Computed values

According to r²SCAN+D3(BJ)-ATM, LuHfSbO6 (space group P312) has a static dielectric constant of 15.1. At the DFT-PBEsol level, ZnCaAsF (space group P4/nmm) (remark: doubtful) shows a static dielectric constant of 21.2. According to SCAN+rVV10, Al₃YO₆ (space group R3) (uniaxial strain ∥ [0001]: +0.75%) has a volume of 9.5 Å³/atom. According to DFT (r2SCAN), BaSr2CaSe4 (space group P2/m) has a formation energy of -2.33 eV/atom. At the DFT (r2SCAN) level, Ge3SnSeTe3 (space group P4/mmm) shows a lowest optical phonon at the zone centre (negative if imaginary) of -125.1 cm⁻¹. At the evGW@r²SCAN level, wolframite-type TaGaO₄ shows a computed band gap of 6.01 eV. Measurements on it find a band gap of 4.61 eV (powder, diffuse reflectance). According to PBEsol+D3(BJ), Zn4CdS3Te2 (space group P1) (remark: doubtful: it includes the strain energy of another functional's geometry) has an energy of mixing from Zn5S3Te2 and Cd5S3Te2 in the C2 structure of 4.941 meV/atom. At the HISS level, monteponite (CdO) (-0.8% (001) biaxial strain) shows a computed band gap of 1.83 eV. When unstrained CdO (Fm-3m) is measured, the optical gap is 2.5 eV.